Computed values

Task: estimate the HSE06 result for Hf₂Si₂SeS (P4mm, tetragonal) (+1.5% uniaxial strain along [001], other dimensions held).
Answer: computed band gap 0.00 eV

Task: estimate the PBE result for Bi4Nb2Te5Se (P3m1) (on the lattice of Bi4Sb2Te5Se).
Answer: computed band gap 0.00 eV

Task: estimate the LDA result for TaNbV₂N₄ (Pm, monoclinic) (+1.5% uniaxial strain along [100], other dimensions held).
Answer: computed band gap 0.00 eV

Task: estimate the WC result for TaAg3 (Pm-3m).
Answer: computed band gap 0.00 eV

Q: What does PBEsol+D3(BJ) give for tetrachlorostannane (P2/c, monoclinic)?
A: The computed band gap is 2.37 eV.

Task: estimate the HSE06@PBE result for MgCd5S6 (P3m1).
Answer: computed band gap 2.33 eV

Q: What does GW (G0W0 from PBE) give for CuAu-ordered Ga₂PAs?
A: The computed band gap is 1.31 eV.
When Ga2PAs (alloy, F-43m) is measured, the band gap is 2.0 eV (300 K).

Task: estimate the LDA result for PbGe2C (P3m1) (-3% biaxial strain in the (0001) plane, other dimensions held).
Answer: computed band gap 0.00 eV

Task: estimate the LDA result for K4ZnBiAs (R3m) (-1% biaxial strain in the (10-10) plane).
Answer: computed band gap 0.38 eV

Q: What does RPBE give for MgTi2O4 (Fd-3m) (at 10 GPa)?
A: The computed band gap is 0.00 eV.

Q: What does WC give for a 2D sheet of PbSb₂Te₄?
A: The computed band gap is 0.72 eV.

Q: What does GFN1-xTB (tight binding) give for ZrSi₇C₈ (P3m1, trigonal) (on the lattice of GeSi7C8)?
A: The computed band gap is 0.76 eV.

Q: What does PBEsol give for wurtzite boron nitride (+2% uniaxial strain along [1-100])?
A: The computed band gap is 5.08 eV.
In the lab, unstrained BN (h-BN, P63/mmc) shows a band gap of 6.1 eV.

Q: What does HSE06 give for monoclinic indium(II) selenide (+3.6% biaxial strain in the (001) plane, other dimensions held)?
A: The computed band gap is 0.86 eV.
Experiment gives unstrained InSe (hexagonal) a band gap of 1.32 eV (30 K).

Q: What does LDA give for GeSc₂SeTe₃ (Imm2, orthorhombic) (remark: doubtful: the gap is so narrow that the bands may be crossed or inverted)?
A: The computed band gap is 0.04 eV.

Q: What does HSE06@PBE give for cubic perovskite lead(II) zirconate (at 6 GPa)?
A: The computed band gap is 3.49 eV.